When orthorhombic gallium selenide (GaSe) in Pnnm is calculated with hybrid DFT (HSE06), the average volume per atom is 26.6 Å^3/atom. When GaSe (P63/mmc) is measured, the volume is 24.24 Å³/atom (diffraction).
We ran SCAN+rVV10 on SnGe3O6 in R3 (at 0.5 GPa) and found that its average volume per atom is 13.9 Å^3/atom.
We ran MACE-MPA-0 (machine-learned potential) on hexagonal YAgAs in P63/mmc and found that its average volume per atom is 21.6 Å^3/atom.
We ran DFT (r2SCAN) on tetragonal PtLi2Cu4 in I4/mmm and found that its average volume per atom is 13.5 Å^3/atom.
When δ-Al3Ni2 (-3% uniaxial strain along [11-20]) is calculated with DFT (r2SCAN), the average volume per atom is 13.3 Å^3/atom.
We ran MS0 on monoclinic Cu3SbTe4 in C2/m and found that its average volume per atom is 22.9 Å^3/atom.
When orthorhombic Cu6SnTeSe4S4 in Imm2 is calculated with DFT (PBEsol), the average volume per atom is 20.0 Å^3/atom.
We ran HSE06+D3(BJ) on monoclinic antimony(III) oxide (Sb2O3) in P21/c (-3.6% biaxial strain in the (010) plane) (remark: doubtful: it relaxed to a cell whose proportions differ from the given one's by over 8%) and found that its average volume per atom is 16.2 Å^3/atom. In the lab, unstrained Sb2O3 (Fd-3m) shows a volume of 17.10 Å³/atom (diffraction).
When tetragonal lutetium arsenate (LuAsO4) in I41/a is calculated with DFT (r2SCAN), the average volume per atom is 11.2 Å^3/atom. Experiment gives LuAsO4 (I41/amd) a volume of 12.53 Å³/atom (diffraction).
We ran HISS on orthorhombic TaVMo2 in Cmmm and found that its average volume per atom is 15.4 Å^3/atom.
We ran vdW-DF2 on trigonal InAl3N2As2 in P3m1 (-0.5% biaxial strain in the (11-20) plane) and found that its average volume per atom is 19.0 Å^3/atom.
When rhombohedral CaCu2Al in R-3m is calculated with PET-OMAD-S (machine-learned potential), the average volume per atom is 18.9 Å^3/atom.